Computed values

crystal  space group  case  experiment  theory  remark  result
FeB  Pnma  spins up-up-down-down  -  DFT-LDA  doubtful  energy difference E − E(ferromagnetic start) 77.14 meV per Fe atom
monoclinic TiNaSe₄  P2₁/c  -  volume = 23.86 Å³/atom (diffraction)  DFT-LDA  -  V/N 22.8 Å³ per atom
monoclinic Ni₅Ir  C2/m  -  -  r2SCAN-L  -  DOS near E_F (about ±0.2 eV) 1.400 states/eV per atom; spin polarization near E_F -50.91 %; largest single-site spin moment (m_max) 0.733 μ_B
La2Zr2O7  C2/m  -3% biaxial strain in the (001) plane  -  GGA-PBEsol  doubtful  hole effective mass m_h* harmonically averaged over directions 1.575 mₑ
cubic CoIrHfSc  F4̄3m  +2% isotropic strain within the (110) plane  -  vdW-DF  -  total magnetic moment per atom 0.20 Bohr magnetons per atom
tetragonal ZnPd₂Co  P4mm  +1.5% biaxial (001) strain at constant perpendicular cell length  -  HSE  -  calculated band-gap energy 0.00 eV
triclinic C₇H₇Cl₂CuN₇  P1̄  at a pressure of 3 GPa  -  rVV10  -  lowest Γ-point phonon frequency excluding acoustic modes (imaginary reported as negative) 43.32 cm^-1
triclinic ZnLi₂Br₂I₂  P1  uniaxial [010] strain of +2%, laterally clamped  -  HSE  -  average nearest-neighbour interatomic distance 2.533 angstrom; distance from bromine to the closest atom in its first coordination shell 2.460 angstrom; largest Br–ligand distance in the first coordination shell 2.558 angstrom
orthorhombic Mg₂Ba₂SiGe  Pmc2₁  -  -  GGA-PBEsol  -  V/N 27.0 Å³ per atom
tetragonal CaBaSb  P4/nmm  -  -  PBEsol+D3(BJ)  -  lowest Γ-point phonon frequency excluding acoustic modes (imaginary reported as negative) 41.32 cm^-1
SrAg2SiO3Se  P1  -  -  GGA-PBEsol  doubtful: it relaxed to a cell whose proportions differ from the given one's by over 8%  electron effective mass 0.24 mₑ
orthorhombic Hf₂BAs  Cmcm  -  -  GGA-PBEsol  -  V/N 15.7 Å³ per atom
CdHg4Se3Te2  Cm  -  -  HISS  -  calculated smallest valence-to-conduction band gap at the same k-point 0.393 eV
SnHgSe2  -  sheet  -  PBEsol+D3(BJ)  -  mean in-plane stiffness (2D Young's modulus) 24.59 N/m
SC16 GaAs  Pa-3  -1.5% uniaxial strain along [111]  -  N12  -  E_strain 1.797 meV atom⁻¹; uniaxial tensile stress (negative in compression) -1.702 GPa
rhombohedral ZnHg₃Se₂Te₂  R3m  -  -  Stillinger-Weber (force field)  -  stiffness matrix element C44 16.87 GPa; ν_H 0.345; longitudinal sound velocity v_l (polycrystalline) 3.045 km s⁻¹; polycrystalline shear wave velocity 1.480 km s⁻¹; Debye characteristic temperature from elastic data 160.7 K
monoclinic VHf₅C₆  C2/m  -  -  r²SCAN  -  V/N 11.9 Å³ per atom
triclinic C₄H₅N₃O₅  P1̄  +1.5% isotropic strain within the (001) plane  -  DSH  -  calculated band-gap energy 5.61 eV
cubic CdCoRhTi  F4̄3m  -  -  HSE  -  calculated band-gap energy 0.00 eV
hexagonal GaCaAsO  P6₃mc  -  -  DFT-LDA  -  electron effective mass 0.12 mₑ
hexagonal VSe₂  P6₃mc  lattice fixed to that of TaSe₂  -  DFT-LDA  -  DOS near E_F (about ±0.4 eV) 0.612 states/eV per atom; spin polarization near E_F -23.35 %; largest single-site spin moment (m_max) 0.741 μ_B
cubic Ni₇Rh  Fm3̄m  -  -  PET-OMat-S (machine-learned potential)  -  lowest Γ-point phonon frequency excluding acoustic modes (imaginary reported as negative) 120.2 cm^-1
orthorhombic CaLi₂PH  Cmcm  lattice fixed to that of Li₂SrPH  -  HSEsol  -  calculated smallest valence-to-conduction band gap at the same k-point 2.000 eV
monoclinic InAlK₂Sb₂  Cm  -  -  GGA-PBEsol  -  V/N 33.9 Å³ per atom